formula; symmetry; functional; volume [Å³ per atom]; observed
Cu3 S4 Sb1; P-43m; PET-OMat-S (machine-learned potential); 19.9; Cu3 S4 Sb1 (I-42m): volume = 19.55 Å³/atom (diffraction)
SnBi4O7; P-3m1; rVV10; 17.3; -
Be1 Ca1 H1 P1; P3m1; PET-OMAD-S (machine-learned potential); 13.1; -
Au2 Mg1 Ta1; Pmmm; LDA; 16.7; -
Al5 Mg1; P-62m; OFR2; 16.8; -
Br4 Cd1 K2; C2/m; PET-OMAD-S (machine-learned potential); 30.8; -
Cd2 Mg1 Te6 Zn3; P3m1; MACE-MPA-0 (machine-learned potential); 32.9; -
Mg4SnSSe4; R3m; PBEsol; 21.0; -